First-principles data

crystal	symmetry	theory	result	experiment
Bi2 I1 In1 S4	C2/m, No. 12	r2SCAN+rVV10	energy of formation -0.56 eV/atom	-
Cu1 Sc1 Se3 Sr1	Cmcm, No. 63	HSE	net moment 0.00 μB/atom	-
Ca3 N1 P1	R-3c, No. 167	r2SCAN+rVV10	volume 20.6 Å³/atom	Ca3 N1 P1 (Pm-3m): volume = 21.16 Å³/atom (diffraction)
TlLu(SO4)2	C2/m	r2SCAN+rVV10	density 4.99 g/cm³; energy above competing phases 26 meV/atom; cohesive energy 5.05 eV/atom	-
Ba2 O2 Ra1 Te1	Immm, No. 71	r²SCAN	net moment 0.00 μB/atom	-
O13 P2 Te4	P2₁/c, No. 14	r2SCAN+D4	net moment 0.00 μB/atom	-
BaTiWO6	P312	HSE	calculated band gap 4.59 eV	-
Ba2SeS3	P1	r2SCAN+rVV10	volume 30.2 Å³/atom	-
B1 Na1 Pt1	P6₃/mmc, No. 194	r²SCAN	net moment 0.00 μB/atom	-
Na6SnAs	P-6m2	r²SCAN	density 2.48 g/cm³; energy above competing phases 42 meV/atom; cohesive energy 1.92 eV/atom; states at Fermi level 0.31 per eV per atom	-
In4 Pd3 Pt1	Im-3m, No. 229	r²SCAN	energy of formation -0.55 eV/atom	-
Ca1 Cl4 F4 Pb3	P4mm, No. 99	HSE	calculated least direct gap 4.93 eV	-